{"compound": "trigonal ordered SnS1.5Se0.5", "space_group": "P3m1, No. 156", "system": "at the lattice parameters of W2S3Se", "method": "r²SCAN", "calculated band gap [eV]": 0.00}
{"compound": "SnSe", "system": "sheet", "method": "PBE", "lowest optical phonon at the zone centre (negative if imaginary) [cm⁻¹]": 48.65}
{"compound": "GaSbTe3", "space_group": "Immm", "method": "r²SCAN", "density of states within about 0.2 eV of the Fermi level [states/eV per atom]": 0.354}
{"compound": "W2S3Se", "space_group": "P3m1", "system": "+1.2% biaxial strain in the (0001) plane", "method": "PBE+D3(BJ)", "energy relative to the unstrained cell [meV/atom]": 4.415, "mean in-plane stress, positive in tension [GPa]": 3.296}
{"compound": "rhombohedral indium oxide", "space_group": "R3m, No. 160", "method": "PBEsol", "volume [Å³/atom]": 13.4, "experiment": "In2O3 (R-3c): volume 12.61 Å³/atom (diffraction)"}
{"compound": "tetragonal Co2HfSi2", "space_group": "I4/mmm, No. 139", "system": "-3% (001) biaxial strain", "method": "MACE-MPA-0 (machine-learned potential)", "volume [Å³/atom]": 13.1}
{"compound": "rhombohedral ordered RuGe0.25Si0.75", "space_group": "R3, No. 146", "system": "under uniaxial strain of -2.4% in the [0001] direction", "method": "HSE06@PBE", "remark": "doubtful: the step to a band edge, which was taken from another method's bands, may not hold here", "calculated band gap [eV]": 0.28}
{"compound": "monoclinic ordered Hf0.5Ti0.5S2", "space_group": "P2/m, No. 10", "method": "PBE+D3(BJ)", "lowest optical phonon at the zone centre (negative if imaginary) [cm⁻¹]": -77.33}
{"compound": "monoclinic ScGaO3", "space_group": "C2/m, No. 12", "method": "PBEsol", "mean distance from the Sc site to its 6 nearest neighbours [Å]": 2.114}
{"compound": "Nb4As3P", "space_group": "Cm", "method": "r²SCAN", "density of states within about 0.4 eV of the Fermi level [states/eV per atom]": 0.240}
{"compound": "L10 AgAu", "space_group": "P4/mmm, No. 123", "method": "PBE", "volume [Å³/atom]": 18.0}
{"compound": "trigonal Nb2WMoS8", "space_group": "P3m1, No. 156", "system": "+1% (0001) biaxial strain", "method": "r²SCAN+D3(BJ)", "remark": "doubtful", "density of states within about 0.4 eV of the Fermi level [states/eV per atom]": 0.345}
{"compound": "tetragonal sodium bismuth titanate", "space_group": "P4mm, No. 99", "system": "at p = 2 GPa", "method": "LDA", "lattice constant a [Å]": 5.373, "lattice constant c [Å]": 3.979, "density [g/cm³]": 6.125, "mean distance to the nearest neighbour [Å]": 1.953, "shortest distance from O to its first shell of neighbours [Å]": 1.770, "longest distance from O to its first shell of neighbours [Å]": 1.927, "experiment": "Na0.5Bi0.5TiO3 (alloy, rhombohedral perovskite, R3c) at ambient pressure: density 6.01 g/cm³ (ceramic, X-ray density, powder XRD Rietveld)"}
{"compound": "tetragonal Ba2ZrTiO6", "space_group": "P4/mmm, No. 123", "method": "LDA", "energy of formation [eV/atom]": -3.59}
{"compound": "rhombohedral CdBe4S3Se2", "space_group": "R3m, No. 160", "method": "PBEsol", "elastic Debye temperature [K]": 427.1}
{"compound": "monoclinic HfWTi2O8", "space_group": "Cm, No. 8", "system": "under uniaxial strain of +4.5% in the [010] direction", "method": "r²SCAN", "density of states within about 0.4 eV of the Fermi level [states/eV per atom]": 0.286, "energy relative to the unstrained cell [meV/atom]": 23.74, "uniaxial stress, positive in tension [GPa]": 12.99}
{"compound": "Al2Ru", "space_group": "Fm-3m", "method": "PBEsol", "lowest optical phonon at the zone centre (negative if imaginary) [cm⁻¹]": 263.3}
{"compound": "orthorhombic GeZr2SiO8", "space_group": "Imm2, No. 44", "method": "MACE-MPA-0 (machine-learned potential)", "volume [Å³/atom]": 11.0}
{"compound": "tetragonal Cs2CaSnBr6", "space_group": "P4/mmm, No. 123", "system": "at p = 0.5 GPa", "method": "rev-vdW-DF2", "volume [Å³/atom]": 37.9}
{"compound": "rhombohedral BiAlO3", "space_group": "R3c, No. 161", "method": "PBEsol", "calculated band gap [eV]": 2.83}
{"compound": "ordered VS1.5Se0.5", "system": "2D sheet", "method": "r²SCAN+rVV10", "remark": "doubtful", "ionization energy [eV]": 5.98}
{"compound": "orthorhombic SrBiO2I", "space_group": "Cmcm, No. 63", "system": "+0.5% (010) biaxial strain", "method": "PBEsol", "calculated smallest direct gap [eV]": 3.181}
{"compound": "cubic Li6CaCl8", "space_group": "Fm-3m, No. 225", "method": "SevenNet-0 (machine-learned potential)", "remark": "without LO-TO splitting", "top optical phonon [cm-1]": 339}
{"compound": "trigonal Mg3Cd3S5Se", "space_group": "P3m1, No. 156", "method": "HSE06@PBE", "calculated smallest direct gap [eV]": 2.074}